Volume: theory against experiment

Sr2Pb2CuFeO6 (Pmc21)
- calculated, r2SCAN+U: 15.62 Å³/atom
- measured: 15.34 Å³/atom (diffraction)

(NH4)2Zn5(HPO3)6·4H2O (P-1)
- calculated, r2SCAN+rVV10: 10.32 Å³/atom
- measured: 10.79 Å³/atom (293 K, diffraction)

YFeO3 (Pnma)
- calculated, r2SCAN+rVV10: 12.38 Å³/atom
- measured: 11.19 Å³/atom (diffraction)

gamma-TiCu (P4/nmm)
- calculated, TM: 13.96 Å³/atom
- calculated, DFT-LDA: 13.33 Å³/atom
- calculated, HSE: 14.25 Å³/atom
- calculated, r²SCAN: 14.1 Å³/atom
- calculated, GGA-PBEsol: 13.83 Å³/atom
- measured: 14.22 Å³/atom (diffraction)

ErNb6Sn5 (R-3m)
- calculated, r²SCAN: 20.84 Å³/atom
- measured: 20.46 Å³/atom (293 K, diffraction)

CsYTe3O8 (R-3)
- calculated, GGA-PBE: 18.23 Å³/atom
- calculated, r²SCAN: 17.44 Å³/atom
- calculated, HSE: 17.41 Å³/atom
- calculated, DFT-LDA: 16.31 Å³/atom
- calculated, GGA-PBEsol: 17.09 Å³/atom
- measured: 17.48 Å³/atom (298 K, diffraction)

C6H16Ag2Br4N2 (P21/c)
- calculated, r2SCAN+rVV10: 11.65 Å³/atom
- measured: 12.17 Å³/atom (293 K, diffraction)

Ce2O2Te (I4/mmm)
- calculated, r²SCAN: 21.58 Å³/atom
- calculated, PBE+D3(BJ): 20.29 Å³/atom
- calculated, GGA-PBE: 21.08 Å³/atom
- calculated, MACE-MPA-0 (machine-learned potential): 21.03 Å³/atom
- calculated, GGA-PBEsol: 20.04 Å³/atom
- measured: 21.38 Å³/atom (diffraction)
- measured: 21.57 Å³/atom (diffraction)